First-principles data

Crystal	Symmetry	System	Method	Remark	Result	measured
smithsonite (ZnCO3)	#167	-3% (11-20) biaxial strain, out-of-plane dimension fixed	HSE06	-	calculated VBM–CBM gap 5.86 eV	-
orthorhombic In4GaAsP4	#44	-	r2SCAN	-	calculated lowest direct band-gap energy E_dir 0.879 eV	-
triclinic ZnIn3PTeSe3	#1	-	PBEsol	-	ΔEf -0.43 eV/atom	-
YGaH6	R-3m	+2% biaxial strain in the (0001) plane	rVV10	-	density of states within about 0.2 eV of the Fermi energy 0.079 states/eV per atom; strain energy Es 3.189 meV/atom; average in-plane stress (tensile positive) 3.111 GPa	-
orthorhombic GaAl3P3Sb	#38	-	r2SCAN	-	ΔEf -0.50 eV/atom	-
orthorhombic SrPb3Se4 (strontium lead selenide)	#65	-	r2SCAN	doubtful	harmonic mean of the directional hole effective masses 0.152 m₀	-
β-LiAl	#227	(110) biaxial strain, ε = +1.5%	PET-MAD-S 1.6 (machine-learned potential)	-	strain energy Es 2.452 meV/atom; average in-plane stress (tensile positive) 1.649 GPa	-
trigonal In4Al2PSb5	#156	(0001) biaxial strain, ε = -1.5%	r2SCAN+SOC	-	V/N 30.9 Å³/atom	-
hexagonal ordered ReSe1.5Te0.5	#187	-	MS2	-	calculated VBM–CBM gap 0.00 eV	-
monoclinic Cs2OsO2F4	#12	uniaxially strained by +2.4% along [001]	PBEsol	-	calculated lowest direct band-gap energy E_dir 1.178 eV	-
monoclinic HfNbTi2C4 (hafnium niobium titanium carbide)	#10	-	r2SCAN	-	lattice parameter along the a axis 5.430 Å; b 3.151 Å; lattice parameter c 5.458 Å; crystallographic density Dx 7.831 g cm⁻³; mean nearest-neighbour distance 2.205 Å; lattice parameter β (conventional cell) 109.5 °	-
MnTiF6	R-3	-	HSE06	-	V/N 15.5 Å³/atom	-
Ti3Pt3SnSi2	Imm2	-	PBEsol	-	ΔEf -0.93 eV/atom	-
cubic SrAu4Sb (strontium gold antimonide)	#216	-	HSE06	-	density of states within about 0.2 eV of the Fermi energy 0.328 states/eV per atom	-
delta-Pd2Al3	-	at 3 GPa	optB88-vdW	-	V/N 15.9 Å³/atom	-
hexagonal Nb2PbC (niobium lead carbide)	#194	keeping the Nb2GaC lattice	r2SCAN	without LO-TO splitting	maximum zone-center phonon frequency (no LO-TO splitting) 719 cm-1	-
cubic Hf-Ti-Mo-Cu compound HfTiMoCu	#216	-	PBEsol	-	room-temperature resistivity 18.8 μΩ·cm	-
monoclinic SrCa5Se6 (strontium calcium selenide)	#12	-	r2SCAN	-	εs 11.2	-
hcp Al	P63/mmc	-	SevenNet-0 (machine-learned potential)	-	V/N 16.5 Å³/atom	Al (Fm-3m): volume = 16.60 Å³/atom (diffraction)
ZrMnPt	P4/nmm	-	PET-OMat-S (machine-learned potential)	not the ground state; without LO-TO splitting	maximum zone-center phonon frequency (no LO-TO splitting) 217 cm-1	-
orthorhombic Al3P2As	#44	(100) biaxial strain, ε = +1.5%	mBEEF	-	strain energy Es 5.316 meV/atom; average in-plane stress (tensile positive) 2.689 GPa	-
tetragonal Sr2ScO4 (strontium scandium oxide)	#139	-	PBEsol	-	arithmetic mean of the Voigt and Reuss shear moduli 51.23 GPa; E_Hill 132.9 GPa; single-crystal elastic constant C11 207.6 GPa; single-crystal elastic constant C12 39.22 GPa; single-crystal elastic constant C13 70.72 GPa; single-crystal elastic constant C33 211.9 GPa	-
tetragonal SbTe3	#123	-	N12	doubtful	density of states within about 0.2 eV of the Fermi energy 0.543 states/eV per atom; average Fermi velocity 11.95 10⁵ m/s	-
tetragonal Pd-Au-Sn compound PdAuSn4	#123	-	WC	-	density of states within about 0.2 eV of the Fermi energy 0.452 states/eV per atom	-